Within PBEsol, tetragonal La2SmO4Cl [No. 123] is found to have a cell parameter a of 3.986 Å, a lattice constant c of 9.128 Å, a crystal density of 6.042 g cm⁻³ and a mean nearest-neighbour distance of 2.438 Å.
cubic cesium lithium yttrium iodide Cs2LiYI6 [No. 225] was studied in HSE06, where its cell parameter a equals 12.03 Å, its crystal density equals 4.287 g cm⁻³, its mean nearest-neighbour distance equals 3.254 Å, its minimum first-shell distance around Y equals 3.011 Å and its maximum first-shell Y–neighbour separation r_max equals 3.011 Å.
Within HSE06+D3, CdI2-type silicon(IV) sulfide [No. 164] (at 2 gigapascals) is found to have a cell parameter a of 3.238 Å, a lattice constant c of 5.663 Å, a crystal density of 2.977 g cm⁻³, a mean nearest-neighbour distance of 2.278 Å, a minimum first-shell distance around S of 2.278 Å and a maximum first-shell S–neighbour separation r_max of 2.278 Å. In the lab, SiS2 (orthorhombic, Ibam) at ambient pressure shows a density of 2.04 g/cm³.
Within r2SCAN, rhombohedral ordered Mg0.25Hg0.75S0.25Te0.75 [No. 160] is found to have a cell parameter a of 4.529 Å, a lattice constant c of 44.14 Å, a crystal density of 6.615 g cm⁻³ and a mean nearest-neighbour distance of 2.724 Å.
Within r²SCAN+rVV10, monoclinic TlMoOCl4 [No. 5] ([001] axis strained uniaxially by +3%) is found to have a cell parameter a of 11.74 Å, a unit cell dimension b of 3.993 Å, a lattice constant c of 7.562 Å, a crystal density of 4.591 g cm⁻³, a mean nearest-neighbour distance of 2.294 Å and a minimum first-shell distance around O of 1.697 Å.
orthorhombic intermetallic TiRhPtCu [No. 47] (at 3 gigapascals) was studied in r2SCAN, where its cell parameter a equals 3.512 Å, its unit cell dimension b equals 3.859 Å, its lattice constant c equals 4.020 Å, its crystal density equals 12.48 g cm⁻³, its mean nearest-neighbour distance equals 2.609 Å and its minimum first-shell distance around Ti equals 2.609 Å.
Within PBEsol, Fe3CoMn2 [C2/m] (+0.8% biaxial strain in the (001) plane) (remark: doubtful) is found to have a cell parameter a of 7.858 Å, a unit cell dimension b of 3.462 Å, a lattice constant c of 4.898 Å, a crystal density of 8.902 g cm⁻³, a mean nearest-neighbour distance of 2.421 Å and a minimum first-shell distance around Fe of 2.428 Å.
rhombohedral Sc6TeO12 [No. 148] was studied in HSE06, where its cell parameter a equals 9.259 Å, its lattice constant c equals 8.737 Å, its crystal density equals 4.525 g cm⁻³, its mean nearest-neighbour distance equals 1.993 Å, its minimum first-shell distance around O equals 1.913 Å and its maximum first-shell O–neighbour separation r_max equals 2.228 Å. As measured, it has a = 9.245, c = 8.734 Å (rhombohedral, 298 K, powder XRD).
Within PBEsol, orthorhombic intermetallic CoPd2 [No. 62] is found to have a cell parameter a of 5.337 Å, a unit cell dimension b of 3.758 Å, a lattice constant c of 8.000 Å, a crystal density of 11.25 g cm⁻³ and a mean nearest-neighbour distance of 2.568 Å.
Within PBE+U, rhombohedral intermetallic Ca2GdIr2Ga7 [No. 166] is found to have a cell parameter a of 5.547 Å and a lattice constant c of 26.25 Å.
orthorhombic manganese carbide Mn2C [No. 58] (up-up-down-down antiferromagnetic order) was studied in PBEsol, where its cell parameter a equals 4.331 Å, its unit cell dimension b equals 4.499 Å, its lattice constant c equals 2.761 Å, its crystal density equals 7.523 g cm⁻³ and its mean nearest-neighbour distance equals 1.895 Å.
Within r²SCAN+D3(BJ), trigonal hafnium tin selenide HfSn4Se10 [No. 164] is found to have a cell parameter a of 3.809 Å, a lattice constant c of 31.14 Å, a crystal density of 6.126 g cm⁻³, a mean nearest-neighbour distance of 2.701 Å, a minimum first-shell distance around Sn of 2.707 Å and a maximum first-shell Sn–neighbour separation r_max of 2.708 Å.
rhombohedral ordered Cd0.5Hg0.5S0.25Te0.75 [No. 160] was studied in r2SCAN, where its cell parameter a equals 4.542 Å, its lattice constant c equals 44.30 Å, its crystal density equals 6.551 g cm⁻³ and its mean nearest-neighbour distance equals 2.733 Å.
MoO3 [P63] was studied in r2SCAN, where its cell parameter a equals 4.938 Å, its lattice constant c equals 4.631 Å and its crystal density equals 4.888 g cm⁻³. Measurements on MoO3 (Pnma) find a density of 4.696 g/cm³ (299 K).
trigonal titanium tin platinum selenide TiSnPtSe6 [No. 149] (at 8 gigapascals) was studied in r²SCAN+rVV10, where its cell parameter a equals 6.266 Å, its lattice constant c equals 5.472 Å, its crystal density equals 7.457 g cm⁻³, its mean nearest-neighbour distance equals 2.530 Å, its minimum first-shell distance around Ti equals 2.539 Å and its maximum first-shell Ti–neighbour separation r_max equals 2.539 Å.
Within HSE06, AgPbSeF [P4/nmm] is found to have a cell parameter a of 4.147 Å, a lattice constant c of 9.494 Å, a crystal density of 8.402 g cm⁻³, a mean nearest-neighbour distance of 2.667 Å, a minimum first-shell distance around F of 2.557 Å and a maximum first-shell F–neighbour separation r_max of 2.557 Å.
Within r2SCAN, monoclinic ScCsH2P2O8 [No. 14] ([100] axis strained uniaxially by +1.5%) is found to have a cell parameter a of 5.455 Å, a unit cell dimension b of 9.151 Å, a lattice constant c of 14.64 Å, a crystal density of 3.371 g cm⁻³, a mean nearest-neighbour distance of 1.518 Å and a minimum first-shell distance around P of 1.516 Å. In the lab, ScCsH2P2O8 (P21/c) shows a = 5.364, b = 9.16, c = 14.705 Å (single crystal, 295 K, single-crystal X-ray diffraction, on the paper's own axes).
Within PBEsol, UIr [P21/c] is found to have a cell parameter a of 5.595 Å, a unit cell dimension b of 10.25 Å, a lattice constant c of 5.538 Å, a crystal density of 18.29 g cm⁻³, a mean nearest-neighbour distance of 2.707 Å and a conventional unit-cell parameter β of 100.2 °. Experimentally, it has b = 10.59 Å (on the paper's own axes).
zinc-blende beryllium monosulfide (biaxially strained by +0.75% in the (111) plane) was studied in HSE06, where its cell parameter a equals 4.871 Å, its crystal density equals 2.361 g cm⁻³, its mean nearest-neighbour distance equals 2.100 Å, its minimum first-shell distance around S equals 2.100 Å, its maximum first-shell S–neighbour separation r_max equals 2.112 Å and its strain perpendicular to the (111) plane equals -0.278 %. Experimentally, unstrained BeS (cubic, F-43m) has a density of 2.36 g/cm³ (298 K). Experimentally, unstrained BeS (zinc blende, F-43m) has a = 4.862 Å.
monoclinic HgAg2SiS3Te [No. 8] (biaxially strained by +2% in the (010) plane) was studied in HSE06, where its cell parameter a equals 8.410 Å, its unit cell dimension b equals 7.875 Å, its lattice constant c equals 7.291 Å, its crystal density equals 5.528 g cm⁻³, its mean nearest-neighbour distance equals 2.362 Å and its minimum first-shell distance around Si equals 2.136 Å.
hexagonal silver nickel sulfide AgNiS2 [No. 194] (biaxially strained by +1.5% in the (0001) plane) was studied in r2SCAN, where its cell parameter a equals 3.410 Å, its lattice constant c equals 14.19 Å, its crystal density equals 5.362 g cm⁻³, its mean nearest-neighbour distance equals 2.313 Å, its minimum first-shell distance around Ag equals 2.370 Å and its maximum first-shell Ag–neighbour separation r_max equals 2.370 Å.
tetragonal intermetallic FeCo2Ga4 [No. 139] (biaxially strained by +1.2% in the (001) plane) was studied in PBEsol, where its cell parameter a equals 5.670 Å, its crystal density equals 8.327 g cm⁻³, its mean nearest-neighbour distance equals 2.447 Å, its minimum first-shell distance around Ga equals 2.447 Å, its maximum first-shell Ga–neighbour separation r_max equals 2.447 Å and its strain perpendicular to the (001) plane equals -1.385 %.
Within HSE06, tetragonal silver scandium telluride AgScTe2 [No. 122] is found to have a cell parameter a of 6.491 Å, a lattice constant c of 13.02 Å, a crystal density of 4.939 g cm⁻³ and a mean nearest-neighbour distance of 2.805 Å.
Within r2SCAN, W3Mo2Ru3 [Pm] (at 15 GPa) is found to have a cell parameter a of 5.399 Å, a unit cell dimension b of 4.355 Å, a lattice constant c of 5.399 Å, a crystal density of 15.03 g cm⁻³, a mean nearest-neighbour distance of 2.613 Å and a minimum first-shell distance around W of 2.580 Å.